{"formula": "cubic BaTiO3", "sg": "Pm-3m", "case": "no spin", "measured": "BaTiO3 (Pm-3m): volume 13.61 Å³/atom (diffraction)", "xc": "r²SCAN+rVV10", "volume [Å³ per atom]": 12.6}
{"formula": "ZnGeAsP", "sg": "I212121", "xc": "derived from HSE06, and from the study of doping limits (r²SCAN+rVV10, against HSE06's band edges)", "span between the two doping limits [eV]": 1.47}
{"formula": "HfZr2C2", "sg": "Fddd", "case": "(012) facet", "xc": "r2SCAN", "surface energy [J/m²]": 2.24}
{"formula": "Ca4Ta2O9", "sg": "P-3c1", "xc": "DD-RSH-CAM with spin-orbit coupling", "calculated band gap [eV]": 7.93}
{"formula": "InOBr", "sg": "Pmmn", "xc": "HSE06", "calculated least direct gap [eV]": 3.51}
{"formula": "Fe4CoGa2", "sg": "R-3m", "case": "(11-20) facet", "xc": "r2SCAN", "adsorption energy of whole NH3 in r2SCAN [eV]": -0.77}
{"formula": "Tm3Ga5O12", "sg": "Ia-3d", "xc": "HSE06+D3", "volume [Å³ per atom]": 11.0}
{"formula": "InSbSe3", "sg": "Pnma", "measured": "band gap 0.92 eV (optical measurement)", "xc": "HSE06", "calculated band gap [eV]": 1.63}
{"formula": "Ru7B3", "sg": "P63mc", "case": "(11-20) surface", "xc": "PBEsol", "surface energy [J/m²]": 2.96}
{"formula": "Rb2AgVSe4", "sg": "Fddd", "xc": "HSE06", "calculated band gap [eV]": 1.97}
{"formula": "C15 HfNi2", "sg": "Fd-3m", "case": "(111) facet, without spin polarization", "xc": "PBEsol", "surface energy [J/m²]": 2.36}
{"formula": "MgS2O7", "sg": "P-1", "xc": "r²SCAN+rVV10", "shear modulus [GPa]": 25, "Young's modulus [GPa]": 59}